HSE06 gives vanadium(IV) carbonate [I-42d, No. 122] a calculated smallest direct band-gap energy Eg,dir of 2.34 eV. HSE06 predicts that LaCuCmO4 [I4mm] has a calculated smallest direct band-gap energy Eg,dir of 2.09 eV. HSE06 predicts that lithium iron(III) pyrophosphate [C2, No. 5] has a calculated smallest direct band-gap energy Eg,dir of 4.06 eV. When LiFeP2O7 (P21) is measured, the optical gap is 2.58 eV (single crystal, absorption edge in optical transmission). r2SCAN+U predicts that NiO8PbSe2 [R-3, No. 148] has a calculated smallest direct band-gap energy Eg,dir of 4.01 eV and a calculated band gap with SOC of 3.55 eV. HSE06 predicts that BrCrO4Tl [C2/m, No. 12] has a calculated smallest direct band-gap energy Eg,dir of 2.59 eV, a calculated band gap with SOC of 2.50 eV and a calculated Eg^dir (with SOC) of 2.57 eV. HSE06 gives C3H3IO2 [Cmce, No. 64] a calculated smallest direct band-gap energy Eg,dir of 3.62 eV, a calculated band gap with SOC of 3.36 eV and a calculated Eg^dir (with SOC) of 3.40 eV. r2SCAN+rVV10 gives AlAsS3 [C2/m, No. 12] a calculated smallest direct band-gap energy Eg,dir of 1.44 eV. HSE06 predicts that Li3CrF6 [Pna21] has a calculated smallest direct band-gap energy Eg,dir of 6.05 eV. HSE06 predicts that CeMnO4Rb2 [P2/m, No. 10] has a calculated smallest direct band-gap energy Eg,dir of 2.91 eV. HSE06 predicts that Na3Li2Co3N3 [P-62m] has a calculated smallest direct band-gap energy Eg,dir of 1.07 eV. HSE06 predicts that Br6CaMnSn [P-31c, No. 163] has a calculated smallest direct band-gap energy Eg,dir of 3.55 eV and a calculated band gap with SOC of 3.33 eV. HSE06 predicts that SrEuZn2O2S2 [P3m1] has a calculated smallest direct band-gap energy Eg,dir of 1.24 eV. HSE06 gives Br6MgRbY [P-31c, No. 163] a calculated smallest direct band-gap energy Eg,dir of 5.58 eV, a calculated band gap with SOC of 5.41 eV and a calculated Eg^dir (with SOC) of 5.41 eV. r2SCAN gives F6MgTc [P-31c, No. 163] a calculated smallest direct band-gap energy Eg,dir of 2.84 eV. r2SCAN+rVV10 gives Cs3GeSe3 [C2/m, No. 12] a calculated smallest direct band-gap energy Eg,dir of 2.13 eV. HSE06 gives Ca2AsP [P3m1] a calculated smallest direct band-gap energy Eg,dir of 1.64 eV and a calculated band gap with SOC of 0.47 eV. r2SCAN+rVV10 predicts that C22H24CuN14O6 [P-1] has a calculated smallest direct band-gap energy Eg,dir of 2.33 eV. HSE06 predicts that CuMn2O5 [Cc, No. 9] has a calculated smallest direct band-gap energy Eg,dir of 1.68 eV. r2SCAN gives Cs3MoReO8 [R3m] a calculated smallest direct band-gap energy Eg,dir of 3.59 eV and a calculated band gap with SOC of 3.55 eV. HSE06 predicts that InTa3O9 [P21/m] has a calculated smallest direct band-gap energy Eg,dir of 4.57 eV, a calculated band gap with SOC of 4.49 eV and a calculated Eg^dir (with SOC) of 4.56 eV. HSE06 predicts that Fe10O9F11 [P1] has a calculated smallest direct band-gap energy Eg,dir of 1.74 eV. HSE06 gives molybdenum(VI) oxide [P4/nmm, No. 129] a calculated smallest direct band-gap energy Eg,dir of 0.82 eV, a calculated band gap with SOC of 0.82 eV and a calculated Eg^dir (with SOC) of 0.82 eV. As measured, MoO3 (Pnma) has a band gap of 3.1 eV (n-type). As measured, MoO3 (orthorhombic alpha-MoO3, Pnma) has a smallest direct gap of 3.2 eV (nanostructure, diffuse reflectance spectroscopy). HSE06 predicts that TlMnIO6 [P312] has a calculated smallest direct band-gap energy Eg,dir of 2.72 eV and a calculated band gap with SOC of 2.71 eV. HSE06 gives BaMgGe [P63/mmc] a calculated smallest direct band-gap energy Eg,dir of 0.25 eV, a calculated band gap with SOC of 0.19 eV and a calculated Eg^dir (with SOC) of 0.19 eV. HSE06 gives AgB2O6Sr2 [C2/m, No. 12] a calculated smallest direct band-gap energy Eg,dir of 2.09 eV. r2SCAN+U predicts that Cr3GaMn2O8 [R-3m, No. 166] has a calculated smallest direct band-gap energy Eg,dir of 2.99 eV. HSE06 gives AcSSe [P2_1/c, No. 14] a calculated smallest direct band-gap energy Eg,dir of 1.95 eV, a calculated band gap with SOC of 0.74 eV and a calculated Eg^dir (with SOC) of 1.95 eV. HSE06 gives BaSe2Zn [Pmc2_1, No. 26] a calculated smallest direct band-gap energy Eg,dir of 1.99 eV and a calculated band gap with SOC of 1.89 eV. HSE06 predicts that Ba7Br2H12 [P-6, No. 174] has a calculated smallest direct band-gap energy Eg,dir of 4.42 eV and a calculated band gap with SOC of 4.36 eV. HSE06 predicts that AsBaNbO6 [P2_1/c, No. 14] has a calculated smallest direct band-gap energy Eg,dir of 5.30 eV and a calculated band gap with SOC of 5.27 eV. HSE06 gives ordered Mg0.5Zn0.5Se [I-42d, No. 122] a calculated smallest direct band-gap energy Eg,dir of 3.06 eV, a calculated band gap with SOC of 2.93 eV and a calculated Eg^dir (with SOC) of 2.93 eV. HSE06 gives Ag2MnSnS4 [I-42m] a calculated smallest direct band-gap energy Eg,dir of 1.53 eV and a calculated band gap with SOC of 1.52 eV. In the lab, Ag2MnSnS4 (monoclinic) shows a band gap of 2.0 eV.